Computed values

| formula | space group | system | theory | remark | result | experiment |
|---|---|---|---|---|---|---|
| t-zirconium dioxide | - | +2.4% uniaxial strain along [001] | DFT-PBEsol | - | unit-cell parameter a 3.578 angstrom; unit cell dimension c 5.300 angstrom; crystal density 6.031 g/cm^3; mean distance to the closest neighbouring atom 2.067 angstrom; minimum distance from Zr to its nearest neighbors 2.067 angstrom; d_max from Zr to its first coordination shell 2.067 angstrom | unstrained ZrO2 (P42/nmc): a = 3.599, c = 5.159 Å (powder X-ray diffraction); unstrained ZrO2 (tetragonal, P42/nmc): density = 6.1 g/cm³ (high-temperature form) |
| hcp cobalt | P6₃/mmc | at 20 GPa | AM05 | without LO-TO splitting | ω_max(Γ) 336 1/cm | - |
| Ga3Al3P5As | P3m1 | - | MACE-MPA-0 (machine-learned potential) | - | volume per atom 21.3 Å^3/atom | - |
| Hf3Ru2 | P63/m | - | DFT-PBE | - | lowest optical-branch frequency at the BZ center (negative for an imaginary mode) 55.80 1/cm | - |
| ordered Sc₀.₅Ga₀.₅N | R3̄m | +1% biaxial strain in the (10-10) plane, other dimensions held | GW (G0W0@PBE) | - | calculated min. direct gap 3.519 eV | - |
| In2AlGaP3As | Amm2 | - | LAK | - | ΔHf -0.51 eV per atom | - |
| ordered Ga₀.₇₅Al₀.₂₅N | R3̄m | +1.5% biaxial strain in the (0001) plane, other dimensions held | DFT-PBE | - | hole effective mass mh* harmonically averaged over directions 0.724 m_e; energy relative to the unstrained structure 6.755 meV/atom; average of the two in-plane principal stresses (tension taken as positive) 8.246 GPa | - |
| Sr₂SnRuO₆ (strontium tin ruthenium oxide) | I4/m | - | DFT (LDA) | - | ΔHf -2.37 eV per atom | - |
| BST50 (BaSrTi₂O₆) | Pm | - | rigid-ion Morse (force field) | doubtful | volume per atom 12.4 Å^3/atom | - |
| Pd₂GeSi₂ | I4/mmm | - | DFT-r2SCAN | doubtful: it includes the strain energy of another functional's geometry | ΔHf -0.14 eV per atom | - |
| ordered Hg₀.₅Zn₀.₅Se | P6₃mc | - | DFT-PBE | doubtful | Hill shear modulus 17.27 GPa; aggregate Young's modulus Y (VRH) 46.20 GPa; elastic modulus C11 68.10 GPa; elastic modulus C12 38.51 GPa; elastic modulus C13 31.89 GPa; elastic modulus C33 87.84 GPa | - |
| Co-Au-Cu-Sn compound CoAu₂CuSn₄ | P2/m | -0.75% uniaxial strain along [001] | DFT-r2SCAN | - | unit-cell parameter a 5.314 angstrom; cell parameter along the b axis 4.183 angstrom; unit cell dimension c 7.140 angstrom; crystal density 10.37 g/cm^3; mean distance to the closest neighbouring atom 2.627 angstrom; minimum distance from Co to its nearest neighbors 2.599 angstrom | - |
| sodium arsenide (Na₃As) | Fm3̄m | -1.5% uniaxial strain along [110] | DFT-PBEsol | - | energy relative to the unstrained structure 0.663 meV/atom; uniaxial stress σ (positive in tension) -0.455 GPa | - |
| ordered MnSe₀.₅Te₀.₅ | P3m1 | - | PET-OMat-S (machine-learned potential) | not the ground state | Hill shear modulus 11.52 GPa; aggregate Young's modulus Y (VRH) 31.17 GPa; elastic modulus C11 49.96 GPa; elastic modulus C12 28.01 GPa; elastic modulus C13 26.32 GPa; elastic modulus C33 57.54 GPa | - |
| zirconium(IV) sulfide (ZrS₂) | P6₃/mmc | - | GFN1-xTB (tight binding) | doubtful: it relaxed to a cell whose proportions differ from the given one's by over 8% | volume per atom 21.2 Å^3/atom | - |
| LaBiAl2O6 | P42/mcm | - | DFT-r2SCAN | - | volume per atom 10.8 Å^3/atom | - |
| 4H-silicon carbide | - | +0.5% uniaxial strain along [0001] | GFN1-xTB (tight binding) | - | volume per atom 11.3 Å^3/atom | unstrained SiC (R3m): volume = 10.33 Å³/atom (diffraction) |
| GaNaSSe | - | two-dimensional (2D) nanosheet | CHGNet 0.3.0 (machine-learned potential) | without LO-TO splitting | ω_max(Γ) 206 1/cm | - |
| CuWO₃ (copper tungsten oxide) | Pm3̄m | - | DFT-PBE | - | ΔHf -1.32 eV per atom | - |
| CoPt4Pd3Si8 | Pm | +3.6% uniaxial strain along [100] | PET-OMat-S (machine-learned potential) | - | energy relative to the unstrained structure 6.462 meV/atom; uniaxial stress σ (positive in tension) 3.796 GPa | - |
| titanium(IV) sulfide (TiS₂) | - | two-dimensional (2D) nanosheet | GFN1-xTB (tight binding) | without LO-TO splitting | ω_max(Γ) 306 1/cm | - |
| Ba2CdGeO5 | Pmm2 | - | DFT-PBE | - | near-Fermi-level density of states (DOS, window half-width ≈ 0.2 eV) 0.157 states/eV per atom | - |
| Ga3AlAs3Sb | Pmm2 | - | PET-MAD-S 1.6 (machine-learned potential) | - | bulk elastic modulus 62 GPa | - |
| cubic lithium sulphide | - | - | DFT-r2SCAN | - | volume per atom 15.5 Å^3/atom | volume = 15.62 Å³/atom (diffraction) |
| Cr₂OSBr₂ | Pmm2 | - | DFT (LDA) | - | ΔHf -1.14 eV per atom | - |
| Ca₄As₂Se | P6̄m2 | - | HSE03 | - | calculated band-gap energy 0.50 eV | - |
| Ta₂GeTe | Imm2 | +3% biaxial strain in the (010) plane | DFT-PBE | - | calculated band-gap energy 0.00 eV | - |
| MgZn₂O₃ (magnesium zinc oxide) | C2/m | +1.5% biaxial strain in the (001) plane, other dimensions held | DFT-PBEsol | doubtful | hole effective mass mh* harmonically averaged over directions 1.663 m_e | - |
| Li₂TaNbO₆ (lithium tantalum niobium oxide) | P4/m | at 20 GPa | MS2 | - | effective mass of electrons 0.47 m_e | - |
| HfPtS₄ (hafnium platinum sulfide) | P2/m | - | DFT (LDA) | - | hole effective mass mh* harmonically averaged over directions 0.556 m_e | - |
| ordered Ge₀.₇₅Si₀.₂₅O₂ | C2 | +0.8% biaxial strain in the (010) plane | DFT-r2SCAN | - | hole effective mass mh* harmonically averaged over directions 2.967 m_e | - |
| Pb2Si4CGe5 | P3m1 | - | DFT-PBEsol | doubtful: it includes the strain energy of another functional's geometry | ΔHf 0.43 eV per atom | - |